First-principles data

Al3PAs2 in P3m1, no. 156 (-1% (10-10) biaxial strain) was studied in HSE06+D3(BJ), where its calculated min. direct gap equals 2.978 eV.

Within GGA-PBEsol, the Ti-Ta-W compound TiTaW2 in P4/mmm, no. 123 is found to have a Debye temperature ΘD from the average sound velocity of 276.1 K.

Within MACE-MPA-0 (machine-learned potential), indium gallium nitride (In2GaN3) in Immm, no. 71 is found to have a bulk modulus of 176 GPa.

Within vdW-DF-C09, InTe (indium monotelluride) in Fm-3m, no. 225 is found to have a volume per atom of 30.1 Å^3/atom. Experiment gives it a volume of 29.22 Å³/atom (diffraction).

Within GW (G₀W₀@PBEsol), cubic boron phosphide is found to have a calculated min. direct gap of 4.314 eV. In experiments on BP (F-43m), the smallest direct gap is 4.25 eV (film, photo- and electroreflectance).

cubic sodium zinc fluoride was studied in GGA-PBE, where its calculated min. direct gap equals 5.229 eV.

Within PET-OMat-S (machine-learned potential), delafossite ScCuO2 in R-3m, no. 166 is found to have a volume per atom of 13.1 Å^3/atom. Experiment gives ScCuO2 (R-3m) a volume of 12.75 Å³/atom (diffraction).

Within GGA-PBEsol, MgHgS2 in P-4m2 (+1% biaxial strain in the (001) plane) is found to have a calculated bandgap energy of 1.04 eV.